Q: What does DFT-r2SCAN give for ScPtBi (P4/nmm)?
A: The volume is 23.2 Å³ per atom.

Q: What does DFT-r2SCAN give for ZrRuZn4 (F-43m)?
A: The volume is 14.4 Å³ per atom.

Q: What does DFT-r2SCAN give for Hf2O (Pnnm)?
A: The volume is 15.2 Å³ per atom.

Q: What does DFT-r2SCAN give for NaAlP (C2/m)?
A: The volume is 21.6 Å³ per atom.

Task: estimate the DFT-r2SCAN result for half-Heusler LiAlSi.
Answer: volume 17.2 Å³ per atom
Experiment gives it a volume of 17.38 Å³/atom (diffraction).

Task: estimate the DFT-r2SCAN result for MoSi2-type FeAl2 (I4/mmm) (no spin).
Answer: volume 12.4 Å³ per atom

Q: What does DFT-r2SCAN give for Ru2FeSi (R-3m)?
A: The volume is 12.7 Å³ per atom.

Q: What does r2SCAN+U give for Pr2CuFeO6 (P2_1/c)?
A: The volume is 11.7 Å³ per atom.